Q: What does r2SCAN meta-GGA give for MoWPt6Ge8 (R3)?
A: The energy of formation is -0.15 eV per atom.

Q: What does r2SCAN meta-GGA give for potassium astatide (KAt) (F-43m)?
A: The volume is 67.5 Å³ per atom.

Q: What does evGW0@r²SCAN give for ZnPb3O4 (Amm2)?
A: The computed band gap is 0.90 eV.

Task: estimate the PET-MAD-S 1.6 (machine-learned potential) result for CsKIn2Pb2 (P4mm).
Answer: bulk modulus 17 GPa

Task: estimate the PET-OMat-S (machine-learned potential) result for InAlNSb (P2_1/m).
Answer: lowest optical phonon at the zone centre (negative if imaginary) 50.22 cm⁻¹

Task: estimate the DFT-LDA result for xenon difluoride (XeF2) (I4/mmm) (uniaxial ε_[001] = +1.5%, ε_⊥ = 0).
Answer: hole mass (harmonic mean over directions) 1.158 m_e, energy relative to the unstrained cell 0.470 meV/atom and uniaxial stress, positive in tension 0.964 GPa

Q: What does HSE06 hybrid DFT give for PbSnO3 (C2/m) (+1.5% biaxial strain in the (001) plane, other dimensions held) (remark: doubtful: the k-points may have missed a band edge, or a crossing of bands)?
A: The computed band gap is 3.07 eV.
As measured, unstrained PbSnO3 (Fd-3m) has a band gap of 2.8 eV (powder, UV-vis diffuse reflectance).

Task: estimate the DFT (PBEsol) result for V4RhPt (F-43m) (+1.2% biaxial strain in the (001) plane).
Answer: computed band gap 0.00 eV

Task: estimate the PET-OMat-S (machine-learned potential) result for Li4Cu3 (I4/mmm) (remark: without LO-TO splitting).
Answer: top optical phonon 370 cm⁻¹

Task: estimate the DFT (PBEsol) result for MgPbZn2Se2S2 (Cm).
Answer: static permittivity 16.3

Task: estimate the optPBE-vdW result for CoCuBi (F-43m) (remark: without LO-TO splitting).
Answer: top optical phonon 171 cm⁻¹

Q: What does r²SCAN+D3(BJ) give for Sn5S2Se4Te4 (P3m1)?
A: The density of states within about 0.4 eV of the Fermi level is 0.223 states/eV per atom.

Task: estimate the r2SCAN meta-GGA result for ordered ZrAl1.5Ga0.5 (Fmmm).
Answer: density 5.196 g/cm³, lattice constant a 6.490 Å, lattice constant b 8.709 Å, lattice constant c 15.07 Å and mean distance from the Al site to its 3 nearest neighbours 2.516 Å

Q: What does r²SCAN+rVV10 give for TaSn2S2Se4 (C2/m)?
A: The density of states within about 0.2 eV of the Fermi level is 0.185 states/eV per atom.

Q: What does TM give for Cs2NaNbOF5 (I4mm) (-1% uniaxial strain along [110])?
A: The computed band gap is 0.00 eV.

Q: What does DFT (PBEsol) give for Ba5ZnCd5 (Amm2) (+1% biaxial strain in the (001) plane)?
A: The density of states within about 0.4 eV of the Fermi level is 0.875 states/eV per atom, the energy relative to the unstrained cell is 0.771 meV/atom and the mean in-plane stress, positive in tension is 0.409 GPa.